DFT results

Neutral antisite Ru on the Ir sublattice (next to 7 Al and 1 Ru) in MoRu₂Ir₂Al₄ (P3m1, no. 156) (36-atom host supercell) was studied in r2SCAN meta-GGA, where its average outward movement of the atoms coordinating the defect site equals -0.004 angstrom and its largest displacement magnitude among host-lattice atoms equals 0.112 angstrom.

ordered Al₀.₁₂₅In₀.₅Ga₀.₃₇₅N (P-4, no. 81) was studied in DFT (PBE), where its harmonic mean of the directional hole effective masses equals 0.177 m_0 and its ΔH_mix relative to In₅Ga₃N₈ (P-4) and Al₅Ga₃N₈ (P-4) equals 19.78 meV/atom.

Within r2SCAN meta-GGA, a neutral Sn vacancy (next to 3 Ag and 8 Pd) in AgPd6AuSn4 (P-3m1) (36-atom cell) is found to have a mean density of states in a window of roughly ±0.4 eV centred on EF of 0.397 states/eV per atom.

In the lab, ZnO (P63mc) shows an ionisation energy of 7.47 eV. B1 ZnO(001) (6.4 Å slab) was studied in HSE06@PBE, where its valence band maximum below the vacuum level equals 6.44 eV.

O-site As (site 1 of 5) in In₂PO₅ (P-1, no. 2) (1 in every 20 substituted) was studied in DFT (PBEsol), where its substitution energy E_sub equals 6.26 eV.

HfMoC (P31m, no. 157) was studied in DFT (PBEsol), where its cell parameter a equals 5.379 angstrom and its lattice parameter c equals 4.930 angstrom.

A (0001)-cut slab of Cu (thickness of about 13 Å, with substitution of the outermost Cu by Ir) was studied in DFT (PBE), where its mean density of states in a window of roughly ±0.2 eV centred on EF equals 0.759 states/eV per atom.

Measurements on SiO2 (α) find a formation enthalpy of -910.7 kJ/mol (single crystal, 298.15 K, calorimetry). Within RPBE, high quartz (SiO₂) (remark: doubtful: it includes the strain energy of another functional's geometry) is found to have a ΔEf of -2.55 eV per atom.

Within DFT-LDA, the (010) surface of B4N3P (Cm) (5.4 Å film) is found to have an EA of 3.41 eV.

Measurements on BaZn2As2 (Pnma) find a volume of 23.19 Å³/atom (diffraction). β-BaZn₂As₂ was studied in PET-OMAD-S (machine-learned potential), where its atomic volume equals 22.3 Å³/atom.

Within DFT-LDA, neutral antisite Fe on the Ni sublattice (next to 4 Ni and 8 Pt) in FePt₄Ni₃ (P-4m2, no. 115) (32-atom host supercell) is found to have a mean density of states in a window of roughly ±0.4 eV centred on EF of 1.287 states/eV per atom, a spin polarization near the Fermi level of -22.25 %, a total spin moment per cell of 24.86 μ_B and a maximum atom-resolved spin moment of 2.796 μ_B.

MoGeSi (Pmn2₁, no. 31) was studied in DFT (PBE), where its calculated VBM–CBM gap equals 0.00 eV.